DFT results

## Ga3AlP4 (space group P3m1)
HSE06 results
calculated largest gap near E_F: 2.140 eV
calculated energy gap between occupied and unoccupied states: 2.140 eV

## RbKAu2S2 (space group Amm2), Ag_Au, 6.25% Ag doping
HSE06 results
calculated largest gap near E_F: 2.954 eV
calculated energy gap between occupied and unoccupied states: 2.954 eV

## SnSi7C8 (space group Pmm2), Ge substituting for Si (site 5 of 5), 3.57% Ge
HSE06 results
calculated largest gap near E_F: 1.814 eV
calculated energy gap between occupied and unoccupied states: 1.814 eV

## YVO4 (space group I41/amd), Ge substituting for O, 1 in 24
r2SCAN results
remark: doubtful
calculated largest gap near E_F: 1.795 eV
measured: undoped YVO4 (zircon, I41/amd): band gap 3.8 eV (single crystal, optical absorption and reflectance)

## CsCeCdSe3 (space group Cmcm), I substituting for Se (4-fold site), 1 in 18
HSE06 results
remark: doubtful
calculated largest gap near E_F: 2.861 eV
measured: undoped CsCeCdSe3 (orthorhombic, Cmcm): band gap 2.4 eV

## AuAsS4 (space group P-1), Sb substituting for S (site 1 of 4), 1 in 24
r²SCAN+rVV10 results
calculated largest gap near E_F: 0.773 eV
calculated energy gap between occupied and unoccupied states: 0.000 eV

## Sr3V2O8 (space group R-3m), Ta substituting for V, 1 in 4
HISS results
calculated largest gap near E_F: 6.035 eV
calculated energy gap between occupied and unoccupied states: 6.035 eV
measured: undoped Sr3V2O8 (rhombohedral, R-3m): optical gap 3.85 eV (fundamental absorption boundary, optical absorption)

## hexagonal InGaO3 (space group P63/mmc)
HSE06 results
calculated largest gap near E_F: 3.260 eV
calculated energy gap between occupied and unoccupied states: 3.260 eV
measured: InGaO3 (β-Ga2O3 type, C2/m): band gap 3.3 eV (approximate)